{"compound": "monoclinic VWSi4 (vanadium tungsten silicide)", "space_group": "C2/m, #12", "system": "(100)-oriented surface, thickness t = 15.7 Å", "method": "PBE", "surface formation energy [J/m²]": 2.29}
{"compound": "hexagonal CdTe", "experimental value": "CdTe (P63mc): band gap = 1.47 eV (film, UV-Vis absorption)", "method": "LDA", "calculated VBM–CBM gap [eV]": 0.52}
{"compound": "orthorhombic TaNb2VO8 (tantalum niobium vanadium oxide)", "space_group": "C222, #21", "method": "LAK", "calculated VBM–CBM gap [eV]": 0.00}
{"compound": "orthorhombic PtNiGe2 (platinum nickel germanide)", "space_group": "Pmn21, #31", "system": "(100)-oriented surface, thickness t = 5.4 Å", "method": "PBE", "E_vac − EF [eV]": 4.56}
{"compound": "monoclinic Co4HfZrSi4 (cobalt hafnium zirconium silicide)", "space_group": "C2/m, #12", "method": "MACE-MPA-0 (machine-learned potential)", "remark": "without LO-TO splitting", "highest-frequency Γ mode without LO–TO splitting [cm-1]": 470}
{"compound": "In5P3As2", "space_group": "I-4m2", "system": "(100) surface, 4.2 Å film", "method": "PBE+D3(BJ)", "electron affinity (EA) [eV]": 3.65}
{"compound": "orthorhombic TiSe (titanium selenide)", "space_group": "Pnma, #62", "system": "(100)-oriented surface, thickness t = 12.8 Å", "method": "RPBE", "calculated VBM–CBM gap [eV]": 0.00}
{"compound": "Sb4AsTe4Br", "system": "Sb-site Mg (site 4 of 4) in a sheet, 25% Mg-doped", "method": "PBEsol", "remark": "doubtful", "E_vac − EF [eV]": 5.25}
{"compound": "diaspore (HAlO2)", "space_group": "Pnma, #62", "system": "(010)-oriented surface, thickness t = 7.1 Å", "experimental value": "HAlO2 (boehmite, Cmcm): mean surface energy = 0.5 J/m²", "method": "revPBE", "remark": "doubtful: it includes the strain energy of another functional's geometry", "surface formation energy [J/m²]": 1.41}
{"compound": "Bi2TeI", "space_group": "R-3m", "system": "As substituting for Te, 1 in 8", "method": "SevenNet-0 (machine-learned potential)", "remark": "doubtful: it includes the strain energy of another functional's geometry", "energy of substitution [eV]": 0.84}
{"compound": "HfSeTe", "system": "Se-site Sb in a sheet, 25% Sb-doped", "method": "r2SCAN", "remark": "doubtful", "E_vac − EF [eV]": 5.40}
{"compound": "rhombohedral GaAlO3 (gallium aluminum oxide)", "space_group": "R-3, #148", "system": "neutral vacancy on the Al sublattice, calculated in a cell of 40 atoms", "method": "PBE", "total spin moment ms of the cell [μB]": 3, "max. atomic spin moment ms [μB]": 0.249}
{"compound": "orthorhombic TiVO4 (titanium vanadium oxide)", "space_group": "Pmc21, #26", "method": "PBE", "net spin moment [μB per atom]": 0.17}
{"compound": "AlB2N3", "space_group": "Cc", "system": "(010) surface, 4.0 Å film", "method": "PBEsol", "electron affinity (EA) [eV]": 3.39}
{"compound": "intermetallic PtNi2", "system": "(001) surface slab, ~12 Å slab cut parallel to {110} of the cubic parent structure, with Ru occupying the outermost Ni sites", "method": "r2SCAN", "remark": "doubtful", "E_vac − EF [eV]": 4.54}
{"compound": "Ga8Se5S3", "system": "neutral S vacancy (site 1 of 3) in a sheet, 32-atom cell", "method": "HSE06@PBE", "calculated largest gap near EF [eV]": 1.156, "calculated ε(lowest unoccupied) − ε(highest occupied) [eV]": 1.156}
{"compound": "hexagonal BN", "space_group": "P-6m2, #187", "system": "2D sheet, N = 2 layers", "method": "LDA", "remark": "doubtful", "ionisation energy [eV]": 6.14}
{"compound": "(110)-oriented orthorhombic intermetallic AuIn4 surface", "space_group": "Ccce, #68", "system": "thickness t = 5.6 Å", "method": "WC", "calculated VBM–CBM gap [eV]": 0.00}
{"compound": "intermetallic AuCu", "system": "(110) surface slab, thickness ~10 Å, Ti replacing the outermost Au atoms", "method": "PBEsol", "remark": "doubtful", "out-of-plane distance between the outermost atoms [angstrom]": 8.049}
{"compound": "GeSiO4", "space_group": "Pc", "system": "(010) surface, 21.2 Å film", "method": "PBE", "ionisation energy [eV]": 8.04}
{"compound": "(0001)-oriented ilmenite-type LiNbO3 surface", "system": "thickness t = 18.9 Å", "method": "PBEsol", "average nearest-neighbor distance [angstrom]": 1.925, "film thickness (nucleus to nucleus) [angstrom]": 17.14, "shortest interatomic distance [angstrom]": 1.881}
{"compound": "(001)-oriented monoclinic intermetallic Co2Cu surface", "space_group": "P2/m, #10", "system": "thickness t = 18.2 Å", "method": "r2SCAN", "E_vac − EF [eV]": 4.94}
{"compound": "rhombohedral In3GaO6 (indium gallium oxide)", "space_group": "R3, #146", "system": "In-site Ge (site 3 of 3), 1/12 substitution", "method": "PBE", "lattice parameter a [angstrom]": 5.442, "lattice parameter c [angstrom]": 14.44, "mean dopant–neighbour distance over the 6 closest atoms [angstrom]": 1.997, "change in cell volume per atom [%]": -0.539}
{"compound": "tetragonal Cu2OSe", "space_group": "P-4m2, #115", "system": "neutral Se interstitial, calculated in a cell of 32 atoms", "method": "PBE+D3(BJ)", "D(E) averaged from about 0.4 eV below to about 0.4 eV above EF [states/eV per atom]": 0.431}
{"compound": "MgIn5", "space_group": "P-62m", "method": "PBE", "volume per atom [Å3/atom]": 26.5}
{"compound": "hexagonal InGaSe2 (indium gallium selenide)", "space_group": "P-6m2, #187", "system": "neutral vacancy on the Se sublattice (next to 3 In), calculated in a cell of 32 atoms", "method": "PBE+D3(BJ)", "avg. 1NN radial relaxation around the defect (+ outward, − inward) [angstrom]": -0.278, "largest displacement of a host atom [angstrom]": 0.284}
{"compound": "monoclinic Cd5SeTe4", "space_group": "Cm, #8", "method": "TPSS", "hole effective mass mh* harmonically averaged over directions [m_e]": 0.188}
{"compound": "(10-10)-oriented cinnabar-type HgSe surface", "system": "thickness t = 6.2 Å", "method": "HSE06@PBE", "electron affinity (EA) [eV]": 4.30}
{"compound": "trigonal InGaAlN3 (indium gallium aluminum nitride)", "space_group": "P3m1, #156", "system": "(11-20)-oriented surface, thickness t = 9.8 Å", "method": "PBEsol", "average nearest-neighbor distance [angstrom]": 1.914, "film thickness (nucleus to nucleus) [angstrom]": 8.750, "shortest interatomic distance [angstrom]": 1.809}
{"compound": "YPtZn", "space_group": "I4mm", "system": "Cu substituting for Zn, 20% Cu", "method": "PBEsol", "D(E) averaged from about 0.4 eV below to about 0.4 eV above EF [states/eV per atom]": 0.388}
{"compound": "(111)-oriented cubic intermetallic SrBi3 surface", "space_group": "Pm-3m, #221", "system": "thickness t = 5.8 Å", "method": "PBEsol", "surface formation energy [J/m²]": 0.46}
{"compound": "Ba2AgSb", "space_group": "Fm-3m", "system": "(110) surface, 11.6 Å film", "method": "LDA", "ionisation energy [eV]": 3.05}